formula & space group & case & method & volume [Å3/atom] & observed \\
\hline
Mg3N2 & P63/mmc & -1.5% biaxial strain in the (0001) plane & SG4 & 12.2 & - \\
AuCu I & - & - & HSEsol & 14.3 & volume 14.39 Å³/atom (diffraction) \\
Hf$_{3}$Se$_{2}$ & I4/mmm, No. 139 & - & LDA & 19.8 & - \\
CuGa$_{3}$Sb$_{2}$Te$_{2}$ & P$\bar{4}$m2, No. 115 & - & r²SCAN & 28.1 & - \\
Ge$_{3}$Sn$_{6}$C & R3m, No. 160 & at 3 GPa & GFN1-xTB (tight binding) & 24.8 & - \\
Mg$_{3}$Zr$_{2}$ & R$\bar{3}$m, No. 166 & - & TM & 22.8 & - \\
ordered Cd$_{0.25}$Zn$_{0.75}$Se$_{0.75}$Te$_{0.25}$ & Cm, No. 8 & - & HSE06 & 26.0 & - \\
Ba$_{2}$SbAsO$_{6}$ & Fm$\bar{3}$m, No. 225 & - & r²SCAN & 14.0 & - \\
Mn2GaGe & Fm-3m & - & r²SCAN & 14.7 & - \\
CdI2-type SnSe$_{2}$ & - & - & vdW-DF & 30.4 & volume 25.73 Å³/atom (diffraction) \\
V$_{2}$Al$_{3}$ & C2/m, No. 12 & +2% uniaxial strain along [001] & r²SCAN & 14.5 & - \\
CaO & P4$_{2}$/mnm, No. 136 & - & PET-OMAD-S (machine-learned potential) & 17.9 & CaO (Fm-3m): volume 13.95 Å³/atom (298 K, diffraction) \\
CdMgZnTe$_{3}$ & Cc, No. 9 & - & PET-OMat-S (machine-learned potential) & 33.4 & - \\
LaGeTaO6 & P-31c & - & PBEsol & 13.1 & - \\
Ti$_{4}$SiC$_{2}$S & P$\bar{6}$m2, No. 187 & - & AM05 & 12.3 & - \\
KHS & Cmcm, No. 63 & - & r2SCAN-L & 22.2 & - \\
Hg$_{7}$Se$_{5}$Te$_{2}$ & R$\bar{3}$m, No. 166 & - & r2SCAN+rVV10 & 24.4 & - \\
Al$_{3}$BPAsSb$_{2}$ & Amm2, No. 38 & - & HISS & 22.5 & - \\
CuAlS2 & P-4m2 & at 9 GPa & MS-B86bl & 17.1 & CuAlS2 (I-42d) at ambient pressure: volume 18.38 Å³/atom (diffraction) \\
Rb$_{3}$NbSe$_{3}$Te & R3m, No. 160 & - & r²SCAN & 37.9 & - \\
ordered Sn$_{0.5}$Ge$_{0.5}$O$_{2}$ & P2$_{1}$/c, No. 14 & - & SOGGA & 9.8 & - \\
Rb$_{2}$NaInF$_{6}$ & I4/m, No. 87 & +2.4% biaxial strain in the (110) plane & PBEsol & 16.9 & - \\
ordered BCl$_{1.5}$I$_{1.5}$ & Pm, No. 6 & at 1.5 GPa & LDA & 26.9 & - \\
AgBiOSe & P4/nmm & +1.5% biaxial strain in the (110) plane & PBEsol & 18.9 & - \\